Calculated properties

La₃LuO₆ (No. 8) | r²SCAN | computed smallest direct gap: 4.362 eV
H₂GeMoO₆ (No. 148), at the lattice parameters of H₂SnMoO₆ | GW (G0W0 from PBE) | computed smallest direct gap: 2.368 eV
InHF₂ (No. 123) | PBE0 | computed smallest direct gap: 4.448 eV
LiPF6 (R-3), +3% biaxial strain in the (0001) plane, other dimensions held | HSE06@PBE | computed smallest direct gap: 9.871 eV
FeSi-type ruthenium monosilicide (No. 198), uniaxial strain ε = -1.5% along [111] | rSCAN | computed smallest direct gap: 0.404 eV; vs experiment: unstrained RuSi (P213): band gap = 0.31 eV (activated resistivity)
gallium phosphide | PBE0@PBE | computed smallest direct gap: 3.151 eV; vs experiment: smallest direct gap = 2.78 eV (E0 end point of the alloy series)
bismuth oxyselenide (No. 139), uniaxial ε_[001] = -4.5%, ε⊥ = 0 | revPBE | computed smallest direct gap: 1.505 eV
Li2BeSiO4 (Pc), +2.25% uniaxial strain along [010], other dimensions held | PBEsol | computed smallest direct gap: 6.052 eV
CsLiCrO4 (F-43m), +3% biaxial strain in the (111) plane, other dimensions held | PBE | computed smallest direct gap: 2.904 eV
elpasolite CLLC | PBE0@PBE | computed smallest direct gap: 7.333 eV
zinc-blende silver iodide | PBE | computed smallest direct gap: 1.345 eV; vs experiment: band gap = 2.8 eV (zincblende)
BST50 (No. 25) | optB86b-vdW | computed smallest direct gap: 2.295 eV; vs experiment: BaSrTi2O6 (alloy, Pm-3m): smallest direct gap = 3.96 eV (film, optical transmittance)
BaAg₂SnS₄ (No. 23) | LDA | computed smallest direct gap: 0.859 eV
monoclinic hafnium oxide, (001)-plane biaxial strain: +1.5%, cell clamped out of plane | PBE | computed smallest direct gap: 4.032 eV; vs experiment: unstrained HfO2 (monoclinic, P21/c): smallest direct gap = 5.61 eV (powder, 300 K, diffuse reflectance)
CuBiCl₄ (No. 12) | PBEsol0 | computed smallest direct gap: 2.220 eV
Mo2Se3Te, sheet | HSE06@PBE | computed smallest direct gap: 1.800 eV
sodium hexachlorostannate (No. 225) | HSE06@PBE | computed smallest direct gap: 3.675 eV
germanium nitride (No. 220) | HSE06@PBE | computed smallest direct gap: 2.888 eV
Hf₂S₂SeTe, isolated sheet | r²SCAN (remark: doubtful: the gap is so narrow that the bands may be crossed or inverted) | computed smallest direct gap: 0.208 eV
silica (No. 180) | B3LYP | computed smallest direct gap: 7.764 eV; vs experiment: SiO2 (P42/mnm): optical gap = 8.75 eV (single crystal, 290 K, optical absorption threshold)
ordered Sn₀.₂₅Ge₀.₇₅O₂ (No. 47) | HSE06@PBE | computed smallest direct gap: 2.456 eV
HfSnO₄ (No. 65) | LDA | computed smallest direct gap: 2.103 eV
SiGe2N4 (P21/m) | rVV10 | computed smallest direct gap: 2.610 eV
Cu₂InAlO₄ (No. 164) | GW (G0W0 from PBE) | computed smallest direct gap: 2.602 eV